Compound	Symmetry	Method	Cell volume per atom [Å³ per atom]	lab value
Ta2TeSe2	P21/m	r²SCAN	22.0	-
CuAu-ordered AgInSe2	P-4m2	r2SCAN+rVV10	27.5	AgInSe2 (I-42d): volume 27.00 Å³/atom (diffraction)
ScRh<sub>3</sub>Ge<sub>2</sub>	P6mm	r²SCAN	16.4	-
EuPd<sub>15</sub>Se<sub>32</sub>	P1	r2SCAN+rVV10	22.3	-
Al2SnSe2S2	C2/c	GGA-PBEsol	23.5	-
Na<sub>4</sub>Sb<sub>2</sub>O<sub>5</sub>	Cm	GGA-PBEsol	14.9	-
Ni<sub>3</sub>Ta<sub>7</sub>O<sub>20</sub>	Cmm2	r²SCAN	11.4	-
TlI	Cmcm	HSE06+D3	37.0	volume 38.86 Å³/atom (diffraction)
SrLuGaSiO<sub>6</sub>	P2<sub>1</sub>/c	r²SCAN	13.2	-
hexagonal YGaO<sub>3</sub>	P6<sub>3</sub>cm	r2SCAN+rVV10	12.2	-
Zr<sub>12</sub>Sn<sub>2</sub>TcSiO<sub>32</sub>	C2	r²SCAN	11.2	-
CoSb2	P21212	r²SCAN	20.1	-